Computed values

SOGGA gives L12 Ni3Co in Pm-3m ((001) biaxial strain, ε = +0.8%) a net magnetic moment μ of 0.9 μ_B/atom. In experiments on unstrained Ni3Co (alloy, Fm-3m), the saturation moment per atom is 0.9625 μB (magnetic induction).
LAK predicts that Sc2IrCo in Fm-3m has a net magnetic moment μ of 0.1 μ_B/atom.
r2SCAN+SOC predicts that tetragonal FeBe3 in P4/mmm (remark: not the ground state) has a net magnetic moment μ of 0.0 μ_B/atom.
r2SCAN meta-GGA gives Mn2CoGe in F-43m (-3% biaxial strain in the (001) plane, other dimensions held) (remark: doubtful: the run may have ended in a false, metastable or unconverged electronic or spin state) a net magnetic moment μ of 2.1 μ_B/atom. Experimentally, unstrained Mn2CoGe (F-43m) has a saturation moment per atom of 0.7475 μB (polycrystal, 5 K, SQUID).
HSE06 hybrid DFT predicts that tetragonal NiGa2Se4 in I-42m has a net magnetic moment μ of 0.0 μ_B/atom.
HSE06 hybrid DFT predicts that tetragonal MgCeSn in I4/mmm ((100) biaxial strain, ε = +2%) has a net magnetic moment μ of 0.4 μ_B/atom.
r2SCAN meta-GGA predicts that hexagonal CrRh3 in P63/mmc has a net magnetic moment μ of 0.4 μ_B/atom.
DFT (PBEsol) gives Ba3Ti2S6 in I4/mmm a net magnetic moment μ of 0.0 μ_B/atom.
HSE06 hybrid DFT gives tetragonal Mn2CoZn in P4mm ((100) biaxial strain, ε = +1.5%) a net magnetic moment μ of 2.6 μ_B/atom.
BEEF-vdW predicts that FeCo2Sn4 in I4/mmm has a net magnetic moment μ of 0.3 μ_B/atom.
PBEsol+SOC gives monoclinic chromium gallium carbide (Cr2GaC) in C2/m a net magnetic moment μ of 0.5 μ_B/atom.
r2SCAN+SOC predicts that trigonal Ba2TiMnSe6 in P-3m1 ((0001) biaxial strain, ε = +0.75%) (remark: not the ground state) has a net magnetic moment μ of 0.3 μ_B/atom.
HSE12s predicts that tetragonal FeGa2Se4 in P-42m (remark: not the ground state) has a net magnetic moment μ of 0.6 μ_B/atom.
HSE06 hybrid DFT gives wurtzite manganese monotelluride in P63mc (remark: not the ground state) a net magnetic moment μ of 2.5 μ_B/atom.
r2SCAN+SOC gives alpha-chromium sesquioxide (remark: not the ground state) a net magnetic moment μ of 1.2 μ_B/atom.
r2SCAN meta-GGA predicts that Mg2Co3Ga in R-3m (+2% biaxial strain in the (0001) plane, other dimensions held) has a net magnetic moment μ of 0.7 μ_B/atom.